Computed values

DFT-PBE gives ordered Ta₁.₅Nb₀.₅O₅ (No. 38) (under biaxial strain of +0.8% in the (001) plane) a calculated minimum vertical band gap of 2.559 eV.
DFT-PBE gives MnNi2In (Fm-3m) a density of 8.567 g cm⁻³, an average nearest-neighbour interatomic distance of 2.624 Å, a lattice parameter a of 6.061 Å and an average distance from the Ni site to its 8 nearest neighbors of 2.624 Å. Measurements on it find a = 6.068 Å (diffraction).
DFT-r2SCAN gives TaWC (P3m1) a Debye temperature from elastic constants of 462.9 K.
PET-OMat-S (machine-learned potential) predicts that PdAg3 (I4/mmm) (+1.5% uniaxial strain along [001]) has a V/N of 17.1 Å³/atom.
MACE-MPA-0 (machine-learned potential) gives AuZnGa (F-43m) (remark: without LO-TO splitting) a top zone-centre optical mode of 135 cm⁻¹.
DFT-HSE06 gives cuprous bromide (CuBr) (No. 186) a calculated energy gap of 2.26 eV. Measurements on CuBr (γ, cubic, F-43m) find a band gap of 3.08 eV (direct, at low temperature).
r²SCAN+rVV10 predicts that Ga₂OTeI₂ (No. 25) has a V/N of 25.3 Å³/atom.
vdW-DF-C09 predicts that Mn3Ni3Sn2 (Amm2) (+2.4% biaxial strain in the (001) plane) has a density of states within about 0.2 eV of the Fermi energy of 0.906 states/eV per atom, a DOS spin polarization near EF of -13.26 % and a maximum local spin moment of 2.263 μB.
r²SCANh gives InGaScAlO₆ (No. 8) (uniaxial [010] strain of +3%) (remark: doubtful: it includes the strain energy of another functional's geometry) a strain energy Es of 7.992 meV per atom.
DFT-PBE gives ordered InP₀.₂Sb₀.₈ (No. 160) (+6.75% [0001]/[1-100] shear strain) an average nearest-neighbour interatomic distance of 2.774 Å, a shortest P–neighbor distance in the first coordination shell of 2.592 Å and a maximum distance from P to its first-shell neighbors of 2.773 Å.
DFT-PBEsol predicts that SbGaPAs (No. 160) has a formation enthalpy of 0.09 eV per atom.
PET-OMat-S (machine-learned potential) gives Hf₂Si₂CGe₃ (No. 38) a lowest zone-centre optic mode frequency (negative when imaginary) of -71.27 cm⁻¹.
DFT (LDA) predicts that CuAu-ordered AlGaN2 (P-4m2) has a V/N of 10.9 Å³/atom.
DFT (LDA) gives Re2SSe3 (P3m1) a V/N of 18.1 Å³/atom.
DFT (LDA) gives titanium niobium carbide (Ti₃NbC₄) (No. 215) (uniaxial [110] strain of +2%) a calculated energy gap of 0.00 eV.
HSE03 predicts that VSn2S6 (P-3m1) has a maximum local spin moment of 1.107 μB.
PBE+D3(BJ) gives L12 LuAl₃ (in the unit cell of LuGa₃) (remark: doubtful) a density of states within about 0.2 eV of the Fermi energy of 0.355 states/eV per atom.
HSE06@PBE predicts that ordered Cd₀.₅Zn₀.₅Se₀.₅Te₀.₅ (No. 25) (under biaxial strain of +2% in the (001) plane, other dimensions fixed) has a calculated energy gap of 1.43 eV.
DFT-PBEsol gives TaSbO₅ (No. 1) (P1 chemical order, 67% hetero-pairs) a V/N of 13.8 Å³/atom.
SCAN predicts that rhombohedral indium(III) oxide has a calculated energy gap of 1.69 eV. Measurements on it find an optical gap of 3.7 eV (corundum (α)).
WC predicts that Zn₂HfSiO₆ (No. 146) has a directional harmonic mean hole mass ⟨1/mh*⟩⁻¹ of 3.158 mₑ.
DFT (LDA) predicts that H₄AsF (No. 186) has a calculated minimum vertical band gap of 5.378 eV.
LAK gives Sc3AlO6 (R-3) (remark: doubtful) a directional harmonic mean hole mass ⟨1/mh*⟩⁻¹ of 2.819 mₑ.
DFT-PBE gives TaVCN (No. 25) (4 GPa) a lattice parameter a of 2.776 Å, a lattice parameter b of 2.903 Å, a c-axis length of 4.983 Å, a density of 10.66 g cm⁻³ and an average nearest-neighbour interatomic distance of 2.159 Å.
DFT-r2SCAN gives aluminum gallium arsenide (Al₂GaAs₃) (No. 44) a formation enthalpy of -0.57 eV per atom.
DFT-PBE gives HfZrO4 (P21) (remark: doubtful: it includes the strain energy of another functional's geometry) a formation enthalpy of -3.52 eV per atom.
DFT-PBE gives tin molybdenum oxide (SnMoO₅) (No. 38) a formation enthalpy of -1.57 eV per atom.
MACE-MPA-0 (machine-learned potential) predicts that hafnium germanate (HfGeO₄) (No. 47) has a Hill shear modulus of 97.22 GPa, a Young's modulus (Voigt–Reuss–Hill average) of 249.1 GPa, an isotropic Poisson ratio (VRH) of 0.281, an aggregate compressional wave velocity VP of 6.448 km/s, a polycrystalline shear wave velocity of 3.558 km/s and a Debye temperature from elastic constants of 525.2 K.
DFT-PBEsol predicts that rhombohedral LAO (ε = +3% along [0001], all other strain components zero) has a static relative permittivity of 34.2. Experimentally, unstrained LaAlO3 (R-3c) has a static permittivity of 24 (single crystal, 300 K, at 10 GHz).
WC gives cadmium zinc selenide (Cd₅ZnSe₆) (No. 146) a calculated minimum vertical band gap of 0.722 eV.
r²SCAN+rVV10 gives ScB₃Sb₄ (No. 44) (3 GPa) a calculated energy gap of 0.00 eV.
PBE+D3(BJ) predicts that Ga2PAs (P3m1) has a V/N of 21.9 Å³/atom.